{"compound": "α-cristobalite SiO2(101) surface with 4.9 single silanol groups per nm²", "system": "O atom (in C6H15O3Si; bonded to C and Si; accepting an H bond from O; one of 3 alike) of the adsorbed product of the step O-H* + Si(OEt)4 → O-Si(OEt)3* + EtOH, coverage 0.61 per nm²", "method": "r2SCAN ΔSCF on r2SCAN+rVV10 geometries", "remark": "its lab check passed, but had no case like this; the product may have lower forms", "O 1s core-electron binding energy (CEBE) from the adsorbate-free substrate's vacuum level on a scale anchored to one measured line [eV]": 538.14, "O 1s binding energy shift relative to the substrate peak [eV]": 0.16, "O 1s XPS shift due to initial-state effects, measured from the substrate's own peak [eV]": 0.23, "final-state contribution to the O 1s core-level shift relative to the substrate peak [eV]": -0.07}
{"compound": "O_i in a TiN(001)/a-Ta2O5/TiN(001) stack with 5.2 extra O atoms/nm²", "system": "1.8 Å from the electrode's outer plane at interface 2, 8.6×10¹³ per cm²", "method": "r²SCAN", "remark": "one site in one model; includes another atom's leaving its site; not checked against measurements", "formation energy with E_F at the electrode Fermi level, relative to O2 molecules [eV]": -2.92}
{"compound": "a 5-layer stack of BN in Ab Bc Ab Bc Cb stacking", "system": "sites lettered from the bottom, anions in capitals", "method": "LDA", "remark": "not checked against measurements", "average electrostatic potential at the atoms of layer 2 relative to those of layer 1 (layers numbered from the bottom) [mV]": 157.3, "average electrostatic potential at the atoms of layer 3 relative to those of layer 2 (layers numbered from the bottom) [mV]": -136.7, "average electrostatic potential at the atoms of layer 4 relative to those of layer 3 (layers numbered from the bottom) [mV]": 140.3, "average electrostatic potential at the atoms of layer 5 relative to those of layer 4 (layers numbered from the bottom) [mV]": -12.7}
{"compound": "AlN(10-10), with one OH on each top Al and one H on each top N, after adsorbing 8.6 HF per nm²", "system": "removal of one surface atom as NH3(g), 0.93 nm² cell", "method": "HSE06//r2SCAN+rVV10", "remark": "not checked against measurements; a rebuilt layer, which a real surface needn't reach; an upper bound; the starting surface has a lower form", "lowest removal energy found among the sites, with any ligands supplied by the surface [eV]": 0.32}
{"compound": "tetragonal ZrO2 (P42/nmc) whose cation sites are 3.12% Al and 3.12% Ga and whose O sites are 1.56% vacant for charge compensation", "system": "stress-free, one quasi-random Zr30AlGaO63 cell", "method": "LDA", "remark": "the same calculation in r2SCAN+rVV10 missed its lab check", "mean static relative permittivity at constant strain": 36.4, "lowest principal low-frequency permittivity at constant strain, electronic plus ionic": 21.4, "intermediate principal static κ at fixed strain": 41.8, "maximum principal value of the clamped static dielectric tensor (constant strain)": 45.9}
{"compound": "gaseous V(NMe2)2", "system": "name: bis(dimethylamido)vanadium", "method": "r2SCAN-D4//ωB97X-D3(BJ)", "remark": "not checked against measurements", "vertical ionization potential [eV]": 6.32, "ionization energy (adiabatic) [eV]": 5.80, "vertical first electron affinity [eV]": 0.03}
{"compound": "amorphous InGaZnO_x (In/Ga/Zn molar ratio 1/1/2)", "system": "O atom (bonded to 2 In and 2 Zn at 1.94 to 2.07 Å), defect-free, quenched sample 4", "method": "HSE06 on r2SCAN geometries", "remark": "such values missed their lab check; a learned potential made the glass", "electric quadrupole coupling constant C_Q of the O-17 nucleus [MHz]": -1.65}
{"compound": "Rh/Rh(111), single adatom at an A-type step with alternating Rh and Ge edge atoms", "method": "transition-state theory on RPBE with PBEsol's prefactor", "remark": "the same calculation in r2SCAN+rVV10 missed its lab check on barriers; the adatom is metastable, as it's lower once it enters or rearranges the surface; the added element's arrangement is assumed; the prefactor is assumed, and may be tenfold off; only a scale, as the barrier is under 3 kT", "per-path rate constant for interlayer exchange down the step at 25 °C [s⁻¹]": 1.8e+11, "per-path rate constant for interlayer exchange down the step at 100 °C [s⁻¹]": 2.9e+11, "per-path rate constant for interlayer exchange down the step at 250 °C [s⁻¹]": 4.9e+11, "per-path rate constant for interlayer exchange down the step at 400 °C [s⁻¹]": 6.6e+11}
{"compound": "individual W atom on a free-standing 1H-MoS2 membrane with a defect cut from its upper face by removing one Mo and three S atoms bonded to it", "system": "at the transition state for passing through", "method": "r2SCAN+rVV10", "sheet distortion energy (E_dist) [eV]": 2.45}
{"compound": "gas-phase negative ion formation via e⁻ + LaBr3 → LaBr2 + Br⁻", "method": "PBE0-D3(BJ)//ωB97X-D3(BJ)", "remark": "not checked against measurements", "E_th (thermochemical, 0 K) [eV]": 1.37}
{"compound": "the gas-phase reaction Ru(MeCp)(dmpd) + H2 → Ru(MeCp)H + Hdmpd", "system": "dmpd: 2,4-dimethylpentadienyl", "method": "r2SCAN-D4//PBE0-D3(BJ)", "remark": "not checked against measurements; the saddle lies below the separated products; oxidative addition wasn't searched", "apparent enthalpy barrier of the single step at 298 K, relative to infinitely separated reactants [kJ/mol]": 162.3}
{"compound": "silicon (100) surface, 2×1 dimer reconstruction, with one chlorine atom on each dimer atom", "system": "reaction Cl* + GeH4 → H* + GeH3Cl, 1.18 nm² cell", "method": "HSE06-D3(BJ)//r2SCAN+rVV10", "remark": "r2SCAN+rVV10 missed its lab check on barriers", "activation energy E_a referenced to the adsorbed state [eV]": 1.60, "TS energy relative to separated reactants [eV]": 1.42}
{"compound": "added Rh atom in a-HfO2", "system": "charge +2, Fermi level at mid-gap, mean over cells' lowest sites", "method": "r²SCAN", "remark": "not checked against measurements; a learned potential made the glass; the glass settled further in some cells", "E_sol vs. bulk Rh [eV]": 2.65, "dissolution energy with respect to a free Rh atom [eV]": -2.76}
{"compound": "MoOI2 adsorbed on Si-terminated Mo5Si3(110)", "method": "rev-vdW-DF2", "remark": "this method missed its lab check", "adsorption energy ΔE_ads (exothermic negative) [eV]": -4.87, "formation energy (reference phases: Mo(s), HI(g), H2O(g), H2(g)) [eV]": -3.92}
{"compound": "wurtzite Zn0.67Mg0.33O with Ge on 2.08% of the cation sites and compensating vacancies on 2.08% of the cation sites", "system": "stress-free, one quasi-random Zn30Mg16GeO48 cell", "method": "r2SCAN+rVV10", "average Born effective charge of O perpendicular to the c axis [e]": -1.95, "mean Born effective charge of oxygen parallel to the c axis [e]": -2.01}
{"compound": "Σ61 (650)[001] symmetric tilt grain boundary in fcc Ir", "method": "PBEsol", "remark": "the same calculation in r2SCAN missed its lab check", "grain boundary formation energy [J/m²]": 1.535}
{"compound": "the aqueous equilibrium [Sn(OH)4(H2O)2] + C6H8O7 ⇌ [Sn(C6H6O7)(OH)2(H2O)2] + 2 H2O", "system": "ligand, in any protonation state: citrate", "method": "r2SCAN-D4/SMD//B3LYP-D4 with no outer waters", "remark": "not checked against measurements, and ωB97M-V/SMD's mean absolute error on binding constants is 8.1 log units", "log K_eq at 25 °C": 8.4}
{"compound": "orthorhombic HfO4Zr", "space_group": "Cmmm, orthorhombic", "system": "substitutional Al impurity at the Zr site", "method": "DD-RSH-CAM", "remark": "this method missed its lab check on levels", "zero-phonon transition energy for electron capture by the q = 0 defect [eV]": 4.71, "reorganization energy for electron capture by the q = 0 defect [eV]": 1.72, "avg. phonon energy (e⁻ capture at q = 0) [meV]": 52, "lower limit of the Huang-Rhys parameter for electron capture at q = 0": 32.9, "classical nonradiative multiphonon (NMP) barrier for electron capture in charge state 0 [eV]": 1.30, "peak emission energy E_em for electron capture at charge 0 (if radiative) [eV]": 2.99}
{"compound": "the aqueous cleavage of the Si-C bond of Si(OSiH3)3-CH3 (a cluster model of a low-k organosilicate) by water (helped by ethylenediamine)", "system": "3 further explicit waters, etchant at 1 mol/L, associative path", "method": "ωB97M-V/SMD//B3LYP-D4", "remark": "this method missed its lab check; the change with temperature is unreliable", "activation free energy at 80 °C (largest rise from the reactants or any earlier minimum) [kJ/mol]": 165.7, "log₁₀(k_TST/s⁻¹) per bond (80 °C, [etchant] = 1 M)": -11.6}
{"compound": "adlayer of NO on the Al termination of Al3Ta(110)", "system": "1.4 nm² cell", "method": "RPBE//rev-vdW-DF2", "remark": "not checked against measurements; the surface itself rearranges; at best metastable in rev-vdW-DF2; lies above a mixture of thinner and denser layers in rev-vdW-DF2", "average adsorption energy per adsorbate at a coverage of 4.3 nm⁻² (negative if bound) [eV]": -1.61}
{"compound": "YPd2Si2", "space_group": "I4/mmm", "method": "r²SCAN", "unit cell dimension a [Å]": 4.1348, "unit-cell parameter c [Å]": 9.9264, "measured": "a = 4.128, c = 9.857 Å (powder, X-ray diffraction)"}
{"compound": "tetragonal (P42/nmc) Hf0.5Zr0.5O2:Al with Al at a cation-site fraction of 6.25% and compensating V_O at an O-site fraction of 1.56%", "system": "clamped to the polar phase's (001) plane at 0% biaxial strain, in its own lowest orientation, one quasi-random Hf15Zr15Al2O63 cell", "method": "r²SCAN", "remark": "not checked against measurements; the tetragonal cell is distorted, and is tetragonal only on average", "min(a_pc, b_pc, c_pc) [Å]": 5.030, "intermediate-length cell edge in the pseudocubic setting [Å]": 5.089, "largest of the three pseudocubic cell lengths [Å]": 5.261}
{"compound": "Si40O40N18C10H14 model of amorphous SiOCN with 11 at.% hydrogen", "system": "one CH4 molecule, at one cell's lowest site, centred 2.76 Å from the nearest atom of the undisturbed glass, closest contact H to H 2.38 Å", "method": "r2SCAN+rVV10", "remark": "not checked against measurements; the glass is a bond-switching model", "binding energy of the dissolved species in the host (free gas as zero, negative if bound) [eV]": -0.34, "zero-point correction to the dissolution energy [eV]": 0.05}
{"compound": "amorphous InGaZnO_x (In/Ga/Zn molar ratio 4/2/3)", "system": "O atom (bonded to 1 In, 1 Ga and 1 Zn; 3.31 Å from the defect) at interstitial H (charge -1; as a hydroxyl; nearest metals Zn at 2.3 Å, Ga at 2.5 Å, Zn at 2.6 Å, In at 2.8 Å and Zn at 2.9 Å)", "method": "r²SCAN", "remark": "such values missed their lab check; a learned potential made the glass; it may ionize in a larger cell; metals trap two of the electrons, and in HSE06 such forms are almost never as stable as charge +1; includes a lasting rearrangement of the glass", "electric quadrupole coupling constant C_Q of the O-17 nucleus [MHz]": 4.89, "EFG tensor asymmetry": 0.77}
{"compound": "Cl at the Σ3 (111)[1-10] symmetric tilt grain boundary (coherent twin) in fcc Cu", "system": "substituting for Cu, 3.01 solute atoms per nm²", "method": "LAK + Landauer transport", "remark": "the same calculation in r2SCAN missed its lab check on pure metals' clean boundaries; the solute hardly binds there; the solute's site lies off the boundary plane; may not be converged", "solute-induced increase in specific grain boundary resistance [fΩ m²]": 0.492, "resistance-area product [fΩ m²]": 0.517, "average electron reflection coefficient [%]": 36.6, "area-normalised Landauer conductance, G/A [×10¹⁵ S/m²]": 0.7067}
{"compound": "β-Si3N4(0001) (NH2: 6.0 nm⁻², NH: 6.0 nm⁻²)", "system": "band of the C-H stretch of CH bonded to two C and Hf (8 modes per cell) at the reacting site after the step N-H* + Hf(MeCp)2Me(OMe) → N-Hf(MeCp)2(OMe)* + CH4, 1.5 nm² cell", "method": "PBEsol", "remark": "such values missed their lab check in r2SCAN+rVV10; the product may have lower forms", "intensity-weighted mean harmonic frequency [cm^-1]": 3144}
{"compound": "gas-phase dissociative ionization e⁻ + Me2CO → CH3CO⁺ + CH3 + 2 e⁻", "system": "parent molecule: acetone", "method": "B2GP-PLYP-D3(BJ)//ωB97X-D3(BJ)", "remark": "this method's mean absolute error is over its lab check's limit", "E_th (thermochemical, 0 K) [eV]": 10.39}
{"compound": "R3c LiTaO3 with a 180° domain wall on (10-10)", "system": "the X wall, at -3% biaxial strain across the polar axis", "method": "PBEsol", "remark": "not checked against measurements", "σ_DW [mJ/m²]": 100.7, "domain-wall migration barrier per unit area [mJ/m²]": 26.0, "polarization change from one side of the DW to the other [μC/cm2]": 134.0}
{"compound": "the gas-phase reaction CH3CHCCCH2 → CH2CHCCCH2 + H", "method": "RPBE//PBE0-D3(BJ)", "ΔH_rxn at 298 K [kJ/mol]": 305.0}
{"compound": "gaseous MgCp(SMe)⁻", "system": "doublet, anion of: (cyclopentadienyl)(methanethiolato)magnesium", "method": "ωB97X-D3(BJ)", "E_ZPE [eV]": 3.314}
{"compound": "amorphous InGaZnO4 of low density (5.53 g/cm³)", "system": "O atom (bonded to 1 In and 3 Zn; 2.46 Å from the defect) at an O vacancy holding one H (charge +1; as H on metal; the missing O was bonded to 1 Ga and 2 Zn; nearest metals Ga at 1.7 Å, Zn at 1.8 Å, Zn at 2.4 Å, Zn at 3.3 Å and Zn at 3.4 Å)", "method": "LAK on r2SCAN geometries", "remark": "such values missed their lab check; a learned potential made the glass", "electric quadrupole coupling constant C_Q of the O-17 nucleus [MHz]": -3.25}
{"compound": "amorphous InGaZnO_x (In/Ga/Zn molar ratio 1/2/1)", "system": "Zn atom (bonded to 4 O at 1.88 to 2.09 Å), defect-free, quenched sample 2", "method": "r²SCAN", "remark": "such values missed their lab check; a learned potential made the glass", "electric quadrupole interaction constant C_Q(⁶⁷Zn) [MHz]": 23.7, "EFG tensor asymmetry": 0.74}